DFT results

Calculations on trigonal yttrium iron nitride YFe₂N₂ (space group P3̄m1, No. 164) with r2SCAN yield a magnetic moment of 1.4 μ_B/atom. As measured, LaMn2Ge2 (I4/mmm) has an ordered moment of 3.13 μB (for Mn, roughly, the total of in-plane spiral and ferromagnetic components, at 28 K, by neutron diffraction, on a powder). With r2SCAN, we obtain for tetragonal lanthanum manganese germanide LaMn₂Ge₂ (space group I4/mmm, No. 139) a largest atom-resolved magnetic moment of 3.70 μ_B and a magnitude of the spin polarization at the Fermi level of 0.0 %. With r2SCAN, we obtain for rhombohedral barium aluminum silicide Ba₂AlSi₃ (space group R32, No. 155) a formation energy of -0.4 eV per atom. Calculations on hexagonal lead cadmium fluoride Pb₂CdF₆ (space group P6̄2m, No. 189) with optB86b-vdW yield a volume of 14 Å³ per atom.